Simulation summary

- silver dithionate (space group P321), (01-11)-oriented surface: r²SCAN+rVV10 surface energy σ 0.42 J m-2
- lacunar spinel GaMo4S8 (space group F-43m): r²SCAN atomic volume 18.1 A^3/atom [expt.: volume = 17.77 Å³/atom (diffraction)]
- Sr4Al6O13 (space group I-43m): r²SCAN+rVV10 bulk modulus K 94 GPa
- Bi2Hf5Ti17O48 (space group P2): HSE06 atomic volume 10.9 A^3/atom
- tungsten diboride (space group Pmmn), (110)-oriented surface: r²SCAN workfunction 4.69 eV
- Gd8RhTa7O32 (space group P1): HSE06 calculated E_g^SOC 1.68 eV
- delafossite CuAlO2 (space group R-3m): DD-r²SCANH with spin-orbit coupling bandgap difference (lowest direct − fundamental, DD-r2SCANH) 0.51 eV
- Ta2VCdP2S2 (space group R-3m): r²SCAN maximum on-site magnetic moment 1.29 μ_B, μ_0M_s 0.00 T, magnitude of the spin polarization at the Fermi level 0.00 %, lowest energy among non-FM spin configurations, referenced to FM -77 meV per magnetic atom